DFT results

- Cs16Cu16PoSe15 in Fmm2: HSEsol formation energy -0.81 eV/atom
- cubic Co3O4 in Fd-3m: DFT (r2SCAN) formation energy -1.37 eV/atom [expt.: formation enthalpy -210 kcal/mol, or -1.3 eV/atom (spinel, 298 K)]
- KLaSiO4 in P21/c, no spin: DFT (r2SCAN) formation energy -3.19 eV/atom
- orthorhombic B6Ti5 in Cmmm, spin-restricted: r2SCAN+rVV10 formation energy -0.97 eV/atom
- tetragonal Cu2O4Zn in I41/amd: DFT (r2SCAN) formation energy -0.90 eV/atom
- tetragonal Cu15Ge8LiS32Zn8 in P-4: r2SCANh formation energy -0.63 eV/atom
- tetragonal AgCu3 in P4/nmm: DFT (r2SCAN) formation energy 0.06 eV/atom
- BaRu2Ge2 in Fddd: DFT (r2SCAN) formation energy -0.54 eV/atom
- cubic AuLi2Sb in F-43m: r2SCAN+rVV10 formation energy -0.56 eV/atom
- hexagonal C4Ga4Sn in P63mc: DFT (r2SCAN) formation energy 0.55 eV/atom
- Nowotny–Juza LiNZn: r2SCAN+rVV10 formation energy -0.42 eV/atom [expt.: formation enthalpy -137 kJ/mol (powder, high-temperature oxide melt drop solution calorimetry)]
- orthorhombic Ba3Bi4In4 in Immm: r2SCANh formation energy -0.67 eV/atom